K8Ni2Mo3O16 in P1 / r2SCAN+U (remark: the magnetic order is undecided) / maximum local moment m_max: 0.82 μB / saturation magnetisation μ_0M_s: 0.04 T / energy of the lowest non-ferromagnetic order relative to the ferromagnetic state: 0.0 meV per magnetic atom
Fe6Ge5 in C2/m / DFT (r2SCAN) / maximum local moment m_max: 2.51 μB / saturation magnetisation μ_0M_s: 1.02 T / magnitude of the spin polarization at the Fermi level: 28 % / energy of the lowest non-ferromagnetic order relative to the ferromagnetic state: 21 meV per magnetic atom
K2MnO3 in C2/c / r2SCAN+U / maximum local moment m_max: 2.63 μB / saturation magnetisation μ_0M_s: 0.00 T / energy of the lowest non-ferromagnetic order relative to the ferromagnetic state: -62.6 meV per magnetic atom
wolframite-type MnMoO4 / r2SCAN+U+rVV10 / maximum local moment m_max: 4.09 μB / saturation magnetisation μ_0M_s: 0.00 T / energy of the lowest non-ferromagnetic order relative to the ferromagnetic state: -7 meV per magnetic atom
Rb2Ni4O8(CO3) in P3m1 / r2SCAN+rVV10 / maximum local moment m_max: 0.67 μB / saturation magnetisation μ_0M_s: 0.07 T / magnitude of the spin polarization at the Fermi level: 40 % / energy of the lowest non-ferromagnetic order relative to the ferromagnetic state: 24 meV per magnetic atom
SrRu3Ga2 in P6/mmm / DFT (r2SCAN) / maximum local moment m_max: 1.00 μB / saturation magnetisation μ_0M_s: 0.32 T / magnitude of the spin polarization at the Fermi level: 29 % / energy of the lowest non-ferromagnetic order relative to the ferromagnetic state: 11 meV per magnetic atom
Ag2FeBr4 in Pmn21 / r2SCAN+U+rVV10 (remark: the magnetic order is undecided) / maximum local moment m_max: 3.55 μB / saturation magnetisation μ_0M_s: 0.00 T / energy of the lowest non-ferromagnetic order relative to the ferromagnetic state: 0.0 meV per magnetic atom
GdTeCl in Pmmn / r2SCAN+rVV10 / maximum local moment m_max: 6.96 μB / saturation magnetisation μ_0M_s: 0.00 T / energy of the lowest non-ferromagnetic order relative to the ferromagnetic state: -4 meV per magnetic atom
RbTiO2 in I-42d / DFT (r2SCAN) / maximum local moment m_max: 0.61 μB / saturation magnetisation μ_0M_s: 0.17 T / magnitude of the spin polarization at the Fermi level: 95 % / energy of the lowest non-ferromagnetic order relative to the ferromagnetic state: 5.3 meV per magnetic atom
Na2Fe3O5 in P-3m1 / r2SCAN+U (remark: the magnetic order is undecided) / maximum local moment m_max: 4.03 μB / saturation magnetisation μ_0M_s: 0.07 T / magnitude of the spin polarization at the Fermi level: 72 % / energy of the lowest non-ferromagnetic order relative to the ferromagnetic state: -23 meV per magnetic atom
RbCrCl3 in Imma / r2SCAN+U+rVV10 / maximum local moment m_max: 3.44 μB / saturation magnetisation μ_0M_s: 0.00 T / energy of the lowest non-ferromagnetic order relative to the ferromagnetic state: -55 meV per magnetic atom
CrRuP in Pnma / DFT (LDA) / maximum local moment m_max: 1.75 μB / saturation magnetisation μ_0M_s: 0.00 T / magnitude of the spin polarization at the Fermi level: 0.0 % / energy of the lowest non-ferromagnetic order relative to the ferromagnetic state: -49 meV per magnetic atom
Ba2FeF6 in I4/mmm / r2SCAN+U / maximum local moment m_max: 3.38 μB / saturation magnetisation μ_0M_s: 0.00 T / energy of the lowest non-ferromagnetic order relative to the ferromagnetic state: -31 meV per magnetic atom; vs expt.: ordered moment 3.46 μB (for Fe, 4.2 K)
Li3NiSbO5 in P-1 / r2SCAN+U (remark: the magnetic order is undecided) / maximum local moment m_max: 1.68 μB / saturation magnetisation μ_0M_s: 0.00 T / energy of the lowest non-ferromagnetic order relative to the ferromagnetic state: 0.0 meV per magnetic atom
Na2EuScO4 in Cm / DFT (r2SCAN) / maximum local moment m_max: 5.95 μB / saturation magnetisation μ_0M_s: 0.68 T / energy of the lowest non-ferromagnetic order relative to the ferromagnetic state: 3 meV per magnetic atom
CsHgCoF6 in I-4m2 / r2SCAN+U / maximum local moment m_max: 3.09 μB / saturation magnetisation μ_0M_s: 0.00 T / energy of the lowest non-ferromagnetic order relative to the ferromagnetic state: -23.4 meV per magnetic atom
CoMoBr6 in P1 / r2SCAN+U+rVV10 (remark: the magnetic order is undecided) / maximum local moment m_max: 2.64 μB / saturation magnetisation μ_0M_s: 0.05 T / energy of the lowest non-ferromagnetic order relative to the ferromagnetic state: -6 meV per magnetic atom
spinel MgV2O4 / r2SCAN+rVV10 / maximum local moment m_max: 1.46 μB / saturation magnetisation μ_0M_s: 0.00 T / energy of the lowest non-ferromagnetic order relative to the ferromagnetic state: -14 meV per magnetic atom; vs expt.: ordered moment 0.47 μB (for V, the component along c, at a low temperature, by neutron diffraction, on a single crystal)
CsRbCr2Cl6 in P21 / DFT (r2SCAN) / maximum local moment m_max: 3.40 μB / saturation magnetisation μ_0M_s: 0.00 T / energy of the lowest non-ferromagnetic order relative to the ferromagnetic state: -5 meV per magnetic atom
MnCrBr4 in Fdd2 / r2SCAN+U+rVV10 / maximum local moment m_max: 4.54 μB / saturation magnetisation μ_0M_s: 0.29 T / energy of the lowest non-ferromagnetic order relative to the ferromagnetic state: -9 meV per magnetic atom
ScMn4Al8 in I4/mmm / DFT (r2SCAN) / maximum local moment m_max: 3.21 μB / saturation magnetisation μ_0M_s: 0.69 T / magnitude of the spin polarization at the Fermi level: 47 % / energy of the lowest non-ferromagnetic order relative to the ferromagnetic state: 17.1 meV per magnetic atom
Ni2CoGe in I4/mmm / DFT (r2SCAN) / maximum local moment m_max: 1.69 μB / saturation magnetisation μ_0M_s: 0.67 T / magnitude of the spin polarization at the Fermi level: 3 % / energy of the lowest non-ferromagnetic order relative to the ferromagnetic state: 9 meV per magnetic atom
Lu6CoI12 in R-3 / r2SCAN+U+rVV10 / maximum local moment m_max: 1.07 μB / saturation magnetisation μ_0M_s: 0.00 T / energy of the lowest non-ferromagnetic order relative to the ferromagnetic state: -29 meV per magnetic atom
NaTcO(AsO4) in Pnma / DFT (r2SCAN) / maximum local moment m_max: 1.48 μB / saturation magnetisation μ_0M_s: 0.00 T / energy of the lowest non-ferromagnetic order relative to the ferromagnetic state: -166 meV per magnetic atom